First-principles data

DFT (PBE) gives the (100) InTe-I surface (12.9 Å film) an ionization energy of 4.94 eV.

HSE06@PBE gives a sheet of 3R-MoSe2 (3 layers) (remark: doubtful) an electron affinity of 3.74 eV.

r2SCAN+D3(BJ) gives a sheet of gamma-GaSe in R3m (3 layers) an electron affinity of 3.84 eV. In experiments on GaSe (phase not stated), the electron affinity is 3.35 eV.

HSE06@PBE predicts that the (010) GeSiO4 surface in #14 (8.6 Å film) has a theoretical smallest direct gap of 4.844 eV.

DFT (r2SCAN) gives the tantalum niobium molybdenum phosphide TaNbMoP3 in #38 a formation energy of -0.92 eV per atom.

DFT (r2SCAN) gives the (110) cubic GaAs surface (6.1 Å film) (remark: doubtful: it includes the strain energy of another functional's geometry) a surface energy of 0.76 J/m². Experiment gives it a surface energy of 0.76 J/m² ((110) face, fracture surface energy).

DFT (PBE) predicts that Sb_Ti in zirconium titanium oxide ZrTiO4 in #12 (1 in 6) (remark: doubtful: the moment doesn't fit the electron count, so bands are partly filled on this k-mesh) has a theoretical widest gap near the Fermi level of 2.913 eV and a theoretical gap between filled and empty levels of 0.000 eV. In the lab, undoped ZrTiO4 (alloy, Pbcn) shows a band gap of 3.65 eV (diffuse reflectance at room temperature).

DFT (PBEsol) predicts that a neutral Ge vacancy in GeC2Si5 in Amm2 (32-atom cell) has a mean outward shift of the defect site's first shell of neighbours of -0.278 Å and a largest shift of a host atom of 0.426 Å.